{"compound": "Cu₂In₄SbPS₄", "space_group": "C222, no. 21", "method": "DFT-HSE06", "theoretical lowest direct bandgap [eV]": 0.595}
{"compound": "Sc2O2S", "space_group": "P-3m1", "system": "-3% uniaxial strain along [0001]", "method": "GW (G0W0@PBEsol)", "theoretical lowest direct bandgap [eV]": 4.359}
{"compound": "SrSiO₃ (strontium metasilicate)", "space_group": "Pm3̄m, no. 221", "method": "DFT-HSE06", "theoretical lowest direct bandgap [eV]": 5.531}
{"compound": "Be4SO7", "space_group": "F-43m", "method": "DFT-HSE06", "theoretical lowest direct bandgap [eV]": 2.669}
{"compound": "MgO (magnesia)", "space_group": "P4₂/mnm, no. 136", "system": "-1% uniaxial strain along [110]", "method": "GLLB-SC", "theoretical lowest direct bandgap [eV]": 7.126, "observed": "unstrained MgO (Fm-3m): band gap 7.67 eV (ground-state structure, not zinc-blende; at Γ)"}
{"compound": "BaCdBO₃F", "space_group": "P6̄, no. 174", "method": "DFT-PBEsol", "theoretical lowest direct bandgap [eV]": 3.555}
{"compound": "antimonselite (antimony(III) selenide)", "system": "-1% biaxial strain in the (100) plane", "method": "SOGGA11", "theoretical lowest direct bandgap [eV]": 1.008, "observed": "unstrained Sb2Se3 (orthorhombic, Pnma): smallest direct gap 1.17 eV (298 K)"}
{"compound": "Ga₃P₂As", "space_group": "Pmn2₁, no. 31", "method": "DFT-HSE06", "theoretical lowest direct bandgap [eV]": 2.040}
{"compound": "GaAl3P2Sb2", "space_group": "P-4m2", "method": "DSH", "theoretical lowest direct bandgap [eV]": 1.584}
{"compound": "LiNi₂IO₆", "space_group": "R3, no. 146", "method": "mTASK", "theoretical lowest direct bandgap [eV]": 2.866}
{"compound": "coesite (silicon dioxide)", "system": "+0.5% biaxial strain in the (010) plane", "method": "PBEsol+D3(BJ)", "theoretical lowest direct bandgap [eV]": 5.886, "observed": "unstrained SiO2 (P42/mnm): optical gap 8.75 eV (single crystal, 290 K, optical absorption threshold)"}
{"compound": "LiGaSSe", "space_group": "I2₁2₁2₁, no. 24", "system": "-1% biaxial strain in the (010) plane", "method": "DFT-HSE06", "theoretical lowest direct bandgap [eV]": 3.693, "strain energy [meV atom⁻¹]": 0.927, "mean biaxial stress (tension positive) [GPa]": -0.694}